With DFT-r2SCAN, we obtain for CeNiPt4 [#187] a cell volume per atom of 17.6 Å^3/atom.
With DD-RSH-CAM, we obtain for LiSi2N3 [#36] a calculated E_gap of 7.66 eV. When it is measured, the band gap is 6.4 eV (powder).
With r²SCAN+rVV10, we obtain for TlCoPt3O8 [R-3m] a shear modulus of 31 GPa and an E of 79 GPa.
Calculations on trirutile-type lithium hexafluorotitanate with DFT-PBE yield a shear modulus of 27 GPa and an E of 69 GPa.
With DFT-PBE, we obtain for Li2MgGe [#216] a cell volume per atom of 16.8 Å^3/atom.
Calculations on L21 ScAg2In with DFT-r2SCAN yield a magnetic moment per atom of 0.00 μB/atom.
Calculations on U2BN2 [#63] with DFT-r2SCAN yield a formation energy from the elements of -1.31 eV atom⁻¹.
Calculations on TiTaNb2 [#225] with DFT-PBE yield a shear modulus of 28 GPa and an E of 79 GPa.
With LDA against the same mixture, we obtain for U2Co5B4 [Fmmm] (compare: mixture) an energy above the competing phase assemblage in the local-density approximation of 70 meV atom⁻¹.
Calculations on Gd5P3Se3 [#47] with DFT-PBE yield a theoretical density of 6.39 g/cc and a cohesion energy of 5.07 eV atom⁻¹.
Calculations on LaGdSb4 [#36] with DFT-r2SCAN yield a bulk modulus B_0 of 57 GPa.
With DFT-HSE06, we obtain for LuBiSe3 [#11] a calculated E_gap of 2.14 eV.
With DFT-r2SCAN, we obtain for MgMnO2(OH)2 [Pm] a largest atom-resolved magnetic moment of 2.41 Bohr magnetons, a μ_0M of 0.00 T and an E(lowest non-FM order) − E(FM) of -2 meV per magnetic atom.
Calculations on iron metagermanate clinopyroxene with DFT-r2SCAN yield a largest atom-resolved magnetic moment of 3.48 Bohr magnetons, a μ_0M of 0.00 T and an E(lowest non-FM order) − E(FM) of -4 meV per magnetic atom.
Calculations on YRhSn [#189] with r²SCAN+rVV10 yield a formation energy from the elements of -0.97 eV atom⁻¹.
Calculations on silver bismuth diselenide [#186] with r²SCAN+rVV10 yield a decomposition energy (negative if stable) of 12 meV atom⁻¹.
Calculations on antiperovskite Ca3BiN with DFT-r2SCAN yield a formation energy from the elements of -1.22 eV atom⁻¹.
Calculations on K2TeBr4 [#123] with DFT-r2SCAN yield a theoretical density of 3.36 g/cc, a decomposition energy (negative if stable) of 49 meV atom⁻¹ and a cohesion energy of 2.59 eV atom⁻¹.
Calculations on wolframite-type manganese tungsten oxide with r²SCAN+rVV10 yield a cell volume per atom of 11.3 Å^3/atom. As measured, it has a volume of 11.53 Å³/atom (diffraction).
Calculations on double perovskite La2CoFeO6 [#148] with DFT-r2SCAN yield a magnetic moment per atom of 0.50 μB/atom.
Calculations on nickel(III) fluoride [#148] with r²SCAN+U yield a theoretical density of 4.48 g/cc and a decomposition energy (negative if stable) of -100 meV atom⁻¹.
With DFT-HSE06, we obtain for Mg2ZnN2 [#15] a formation energy from the elements of -0.47 eV atom⁻¹.
With DFT-PBE, we obtain for layered antiperovskite Li7O2Br3 a theoretical density of 2.92 g/cc, a decomposition energy (negative if stable) of 107 meV atom⁻¹ and a cohesion energy of 3.40 eV atom⁻¹.
Calculations on caesium diuranate [#12] with r²SCAN+U yield a theoretical density of 6.48 g/cc and a decomposition energy (negative if stable) of 0 meV atom⁻¹.
Calculations on RbAuTe [#51] with DFT-r2SCAN yield a theoretical density of 6.12 g/cc, a decomposition energy (negative if stable) of -66 meV atom⁻¹ and a cohesion energy of 2.94 eV atom⁻¹.
With r²SCAN+U, we obtain for Fe3TiO6 [#1] a magnetic moment per atom of 0.50 μB/atom.
Calculations on antifluorite K2O [Fm-3m] with DFT-r2SCAN yield a theoretical density of 2.43 g/cc, a decomposition energy (negative if stable) of -194 meV atom⁻¹ and a cohesion energy of 2.68 eV atom⁻¹. In experiments on K2O (Fm-3m), the density is 2.32 g/cm³ (cubic, 293 K, listed as specific gravity) and the cohesive energy is 185 kcal/mol (298 K).
With DFT-r2SCAN, we obtain for K2FeAs2 [#72] a formation energy from the elements of -0.43 eV atom⁻¹.
With DFT-HSE06, we obtain for HgIBr [P21] a calculated E_gap of 3.00 eV. In the lab, HgIBr (alloy, Cmc21) shows a band gap of 2.7 eV (approximate absorption edge from UV-vis diffuse reflectance).
With DFT-HSE06, we obtain for CsCu2P [R-3m] a calculated E_gap of 2.34 eV.
With DFT-PBE, we obtain for LiPt3B [P-62m] a magnetic moment per atom of 0.00 μB/atom.
With a learned potential, we obtain for Tl2SrO4 [#227] (pair: Sr Tl) a ML-potential energy change for the most favourable interchange of two atoms (ML-relaxed cells, not DFT-relaxed) of 0.29 eV and a ΔE of the lowest-energy other atomic arrangement vs. the reference crystal by machine-learning force field (minimal cells, or any cell if clearly more stable than the reference, MLFF-relaxed and not DFT-relaxed) of 53 meV atom⁻¹.